First-principles data

When Ru2NiAl in Fm-3m (at 6 GPa) is calculated with DFT-PBEsol, the cell volume per atom is 12.3 Å³/atom. When Cu₂PbGeS₄ in I4̄, tetragonal ((001) in-plane biaxial strain of -2.4%) is calculated with DFT-HSE06, the calculated band-gap energy is 1.41 eV. Experiment gives unstrained Cu2PbGeS4 (P31) a band gap of 1.55 eV (powder, diffuse reflectance). We ran PET-OMAD-S (machine-learned potential) on Zr₂Ga₃Al₃ in P4̄m2, tetragonal and found that its bulk modulus K is 95 GPa. We ran optB86b-vdW on MgZn3SSe2Te in Pm and found that its E_form is -0.74 eV atom⁻¹. We ran DFT-PBE on Nb₂TiRe in P2/m, monoclinic (+2.4% biaxial (001) strain at constant perpendicular cell length) and found that its near-Fermi-level density of states (DOS, window half-width ≈ 0.2 eV) is 1.053 states/eV per atom, its strain energy per atom is 24.76 meV atom⁻¹ and its average in-plane stress (tensile positive) is 9.282 GPa. We ran DFT-PBE on FeCoNi in P3m1, trigonal ((0001) in-plane biaxial strain of +1%) and found that its near-Fermi-level density of states (DOS, window half-width ≈ 0.2 eV) is 1.266 states/eV per atom, its Fermi velocity averaged over the Fermi surface is 2.362 10⁵ m/s, its DOS spin polarization near EF is -74.21 %, its highest spin moment of any atom is 2.522 μ_B, its strain energy per atom is 2.696 meV atom⁻¹ and its average in-plane stress (tensile positive) is 3.697 GPa. We ran HSE06@PBE on Ca₆SiGeO₂ in Imm2, orthorhombic and found that its calculated band-gap energy is 0.82 eV. Experimentally, Ca6SiGeO2 (alloy, Pnma) has a band gap of 0.84 eV (diffuse reflectance). We ran PET-OMat-S (machine-learned potential) on LaLuAl₂O₆ in I4̄2m, tetragonal ((100) in-plane biaxial strain of -2.4%) and found that its strain energy per atom is 16.69 meV atom⁻¹ and its average in-plane stress (tensile positive) is -10.94 GPa. We ran DFT (LDA) on Fe₄CoMn₂Ni in R3m, rhombohedral (lattice parameters set to Fe₄CoPt₂Ni values) and found that its net magnetization is 1.78 μ_B/atom. When Hf₄ZrS₂Se₈ in P3̄m1, trigonal (under 4.5 GPa pressure) is calculated with PBE+D3(BJ), the length of lattice vector a is 3.614 angstrom, the lattice parameter c is 28.59 angstrom, the density is 7.709 g/cm3, the average nearest-neighbor distance is 2.607 angstrom, the minimum first-shell distance around S is 2.516 angstrom and the longest S–neighbour distance in the first coordination sphere is 2.516 angstrom. We ran PET-OMAD-S (machine-learned potential) on NiCu2Zn in P4/mmm (+3% uniaxial strain along [001], other dimensions held) and found that its softest optical mode frequency at q = 0 (negative if unstable) is 153.3 cm^-1. When Bi₂ScAlO₆ in P4/mmm, tetragonal is calculated with DFT-r2SCAN (remark: doubtful), the harmonic mean of the directional hole effective masses is 1.322 m₀. We ran DFT (LDA) on Pd₃NiGeSi₃ in Pm, monoclinic and found that its near-Fermi-level density of states (DOS, window half-width ≈ 0.2 eV) is 0.274 states/eV per atom. We ran DFT-PBE on Pt₂VSi in P2₁/m, monoclinic and found that its cell volume per atom is 15.0 Å³/atom. We ran DFT-PBEsol on MnB₂VO₆ in R3̄, rhombohedral (+3.38% [112̄0]/[11̄00] shear strain) and found that its net magnetization is 0.60 μ_B/atom. When Y₅V₂O₁₂ in C2/m, monoclinic is calculated with DFT-r2SCAN, the net magnetization is 0.05 μ_B/atom. When Ca₂AgSn in Amm2, orthorhombic ((100) in-plane biaxial strain of +1.2%) is calculated with revPBE, the calculated band-gap energy is 0.00 eV. When Ta₂S₅ in I4/mmm, tetragonal is calculated with DFT-PBEsol, the calculated band-gap energy is 0.00 eV. When LuScTa₂O₈ in P2, monoclinic is calculated with DFT-PBEsol, the CBM effective mass is 1.61 m₀. When MnFe₂ in Fmmm, orthorhombic is calculated with DFT-PBE, the near-Fermi-level density of states (DOS, window half-width ≈ 0.2 eV) is 1.148 states/eV per atom, the Fermi velocity averaged over the Fermi surface is 3.041 10⁵ m/s, the DOS spin polarization near EF is 48.06 % and the highest spin moment of any atom is 2.150 μ_B. When CuCdGaO₃ in P3m1, trigonal is calculated with WC (remark: doubtful: it includes the strain energy of another functional's geometry), the E_form is -1.02 eV atom⁻¹. When Na₄TeO₅ in P1̄, triclinic is calculated with HSE06@PBE, the calculated band-gap energy is 3.84 eV. We ran DFT-PBEsol on hexagonal La₂O₂S (+1.2% strain applied along the [0001] axis) (remark: doubtful) and found that its CBM effective mass is 0.93 m₀. When PdNi₃GeSi₃ in Pm, monoclinic (under 12 GPa pressure) is calculated with DFT-PBEsol, the near-Fermi-level density of states (DOS, window half-width ≈ 0.2 eV) is 0.307 states/eV per atom. When δ1-MoN (-1% strain applied along the [11̄00] axis) is calculated with PET-MAD-S 1.6 (machine-learned potential), the cell volume per atom is 10.0 Å³/atom. In the lab, unstrained MoN (P63mc) shows a volume of 10.01 Å³/atom (diffraction). When Y₂O₃ in P6/mmm, hexagonal (lattice parameters set to La₂O₃ values) is calculated with r²SCAN+rVV10, the calculated minimum direct band gap is 2.439 eV. Experiment gives unstrained Y2O3 (Ia-3) a band gap of 5.8 eV. We ran PET-MAD-S 1.6 (machine-learned potential) on CdZnPF in P6̄m2, hexagonal and found that its single-crystal elastic constant C44 is 23.15 GPa, its Poisson's ratio (Hill) is 0.327, its longitudinal wave speed cL in a polycrystal is 4.698 km s⁻¹, its S-wave velocity of the polycrystalline material is 2.383 km s⁻¹ and its Debye temperature derived from elastic moduli is 300.7 K. When GeSi₂ in P3̄m1, trigonal ((0001) in-plane biaxial strain of -1%) is calculated with DFT-PBEsol, the calculated band-gap energy is 0.37 eV. We ran DFT-PBEsol on Cu₂GaAlO₄ in P3̄m1, trigonal ((0001) in-plane biaxial strain of -2%) and found that its CBM effective mass is 0.54 m₀. When Co2CuAl3 in C2/m (-2.4% biaxial strain in the (001) plane) is calculated with PET-OMat-S (machine-learned potential), the cell volume per atom is 12.3 Å³/atom. We ran DFT-PBE on MgB₂TiO₆ in R3̄, rhombohedral ((112̄0) in-plane biaxial strain of +1.6%) and found that its strain energy per atom is 3.772 meV atom⁻¹ and its average in-plane stress (tensile positive) is 4.295 GPa. We ran DFT-PBEsol on GeSi₃O₈ in Immm, orthorhombic ((010) in-plane biaxial strain of +3%) and found that its cell volume per atom is 8.7 Å³/atom.